First-principles data

According to DFT (PBEsol), Ga3InSc4N8 (space group P2/m, #10) has a formation energy per atom of -0.99 eV atom⁻¹.
According to revTPSS, AlGa2In2Sb5 (space group R3m, #160) (remark: doubtful: it includes the strain energy of another functional's geometry) has a formation energy per atom of -0.05 eV atom⁻¹.
In the lab, TaKO3 (perovskite, Pm-3m) shows a formation enthalpy of -1408 kJ/mol (powder, calorimetry). According to DFT-LDA, TaKO3 (space group C2/m, #12) (remark: doubtful: it includes the strain energy of another functional's geometry) has a formation energy per atom of -3.04 eV atom⁻¹.
According to DFT (PBEsol), HfNbV2O8 (space group Pmmm) has a formation energy per atom of -2.77 eV atom⁻¹.